First-principles data

## ordered Si₀.₅Ge₂.₅N₄ in Pm, #6, biaxially strained by +2.4% in the (001) plane, cell otherwise fixed
GGA-PBEsol results
average in-plane normal stress (+ tensile, − compressive): 10.28 GPa

## lithium osmate in R3̄c, #167, (0001) in-plane biaxial strain of -1.5%
PET-OMAD-S (machine-learned potential) results
E_strained − E_unstrained: 3.908 meV/atom
average in-plane normal stress (+ tensile, − compressive): -4.379 GPa

## Fe2PtNi9 in P4/mmm, +4.5% biaxial strain in the (100) plane
EAM (force field) results
E_strained − E_unstrained: 16.59 meV/atom
average in-plane normal stress (+ tensile, − compressive): 4.062 GPa

## manganous pyrophosphate in P2₁/c, #14, (001) in-plane biaxial strain of -0.8%
DFT-LDA results
remark: not the ground state
volume per atom: 11 Å³ per atom
lab value: unstrained Mn2P2O7 (C2/m): volume = 11.45 Å³/atom (diffraction)

## vanadous chloride in C2/m, #12, (001) in-plane biaxial strain of +0.75%
PBE+D3(BJ) results
volume per atom: 20 Å³ per atom

## carbon, 2D sheet, +3% equibiaxial in-plane strain
GGA-PBEsol results
remark: doubtful
workfunction: 4.6 eV

## defect chalcopyrite cadmium gallium telluride
HSE results
calculated smallest direct gap: 2.009 eV

## Ga₆Al₂N₇P in Cm, #8
GGA-PBE results
E_form: -0.5 eV/atom

## Ca₂TiMnO₆ in Fm3̄m, #225, constrained to the Sr₂TiMnO₆ lattice
GGA-PBEsol results
bulk modulus B_0: 159 GPa

## ordered PbHf₀.₅Ti₀.₅O₃ in Fm3̄m, #225
mBJ results
electron effective mass: 1.11 m0

## Ru₂PtNi in P2/m, #10
GGA-PBE results
E_form: 0.1 eV/atom

## magnesium nitride chloride in R3̄m, #166, +4.5% shear deformation between [112̄0] and [11̄00]
GGA-PBEsol results
electron effective mass: 0.24 m0

## RuNi₃Si₂ in P3̄m1, #164
GGA-PBE results
E_form: -0.5 eV/atom

## CdTe in P63/mmc, on the lattice of MnTe
r²SCAN results
remark: doubtful
density of states within about 0.2 eV of the Fermi energy: 0.137 states/eV per atom

## ordered InGa₀.₅Al₀.₅Se₃ in Cm, #8
MACE-MPA-0 (machine-learned potential) results
lowest optical phonon frequency at Γ (imaginary shown as negative): 35.04 cm-1

## zinc blende aluminum monophosphide in F4̄3m, #216
DFT-LDA results
remark: without LO-TO splitting
highest-frequency Γ mode without LO–TO splitting: 441 cm-1
lab value: zone-centre TO phonon = 439 cm⁻¹ (sphalerite, 298 K)

## dimanganese phosphide in P6̄2m, #189, non-spin-polarized
revTPSS results
calculated energy band gap: 0.0 eV
lab value: Mn2P (P-62m): band gap = 0 eV (a metal, no gap)

## rutile germanium oxide, input structure in space group 58, Pnnm
HSE06@PBE results
calculated energy band gap: 3.4 eV
lab value: band gap = 4.68 eV (rutile)

## NaYAsBr in R3m, #160, external pressure of 6 GPa
DFT-LDA results
lattice parameter along the a axis: 4.002 Å
unit-cell parameter c: 19.19 Å
density ρ: 4.991 g cm⁻³
⟨d_NN⟩: 2.745 Å
shortest bond length from Na to its first coordination sphere: 2.759 Å
maximum first-shell Na–neighbour separation r_max: 2.879 Å

## AlWMo₂ in P2/m, #10, (100) in-plane biaxial strain of +0.8%
r²SCAN results
lattice parameter along the a axis: 2.699 Å
b-axis lattice constant: 4.433 Å
unit-cell parameter c: 5.356 Å
density ρ: 10.66 g cm⁻³
⟨d_NN⟩: 2.667 Å
shortest bond length from W to its first coordination sphere: 2.699 Å

## BiSbS₃ in Cm, #8
HSE results
calculated energy band gap: 1.2 eV

## ZrMoN2 in R-3m, +3% uniaxial strain along [1-100]
GGA-PBE results
volume per atom: 11 Å³ per atom

## bismuth trisulfide, 2D sheet
PET-OMat-S (machine-learned potential) results
lowest optical phonon frequency at Γ (imaginary shown as negative): 39.73 cm-1

## ZnTiWO₆ in Cm, #8
RPBE results
calculated energy band gap: 3.0 eV